First-principles data

Task: estimate the a hybrid's calculation of manganese's light (HSE06 ΔSCF on r2SCAN+U's structure, scaled to measurement) result for ZrNa$_{2}$O$_{3}$ [C2/m, monoclinic].
Answer: spectral position of the Mn(IV) ²E line 1.89 eV